* BaFeF4 [Cmc21], on the r2SCAN+rVV10 structure: HSE (remark: on the structure from r²SCAN+rVV10) ε∞ 2.40
* CsErZnSe3 [Cmcm]: GGA-PBE a-axis length 4.158 Å, lattice parameter b 16.283 Å, unit-cell parameter c 10.936 Å; vs experiment: a = 4.117, b = 15.816, c = 10.857 Å (153 K, diffraction, on the paper's own axes)
* orthorhombic LiInS2 [Pna2_1]: r²SCAN0 heat of formation -1.2 eV per atom
* hexagonal Ce7Ni3 [P6_3mc]: AM05 a-axis length 9.305 Å, unit-cell parameter c 5.869 Å
* CeSi [Pnma]: vdW-DF3-opt2 mean atomic volume 23 Å^3/atom; vs experiment: volume 24.42 Å³/atom (diffraction)
* ferberite (FeWO4): BLYP mean atomic volume 12 Å^3/atom; vs experiment: volume 11.13 Å³/atom (diffraction)
* monoclinic CdSiO3 [P2_1/c]: vdW-DF2 heat of formation -2.3 eV per atom; vs experiment: formation enthalpy -1189 kJ/mol (monoclinic, 298 K)
* monoclinic NbSe3 [P2_1/m]: rev-vdW-DF2 a-axis length 10.069 Å, lattice parameter b 3.486 Å, unit-cell parameter c 15.578 Å, β angle 108.17 °
* β-Bi2Mo2O9: BLYP ε∞ 4.93
* cubanite (CuFe2S3) [Pnma]: revPBE+D3 (remark: D3 may have made this false; it relaxed far from the starting structure; in its own antiferromagnetic order) net magnetic moment μ 0.0 Bohr magnetons per atom
* orthorhombic CuSe3Br [Pmna]: rVV10 calculated minimum direct band gap 0.83 eV
* monoclinic Ca2AlNbO6 [P2_1/c]: r²SCANh calculated energy band gap 4.9 eV
* orthorhombic Ag2PdO2 [Immm], geometry: r2SCAN: HSE06 with spin-orbit coupling calculated energy band gap 1.1 eV
* YNiGe3 [Cmmm]: HSEsol heat of formation -0.7 eV per atom
* CoP3 [Im-3], on the r2SCAN structure: TASK calculated energy band gap 0.0 eV; vs experiment: band gap 0.43 eV (skutterudite, 298 K)
* orthoferrite TbFeO3: revPBE mean atomic volume 12 Å^3/atom; vs experiment: volume 11.39 Å³/atom (diffraction)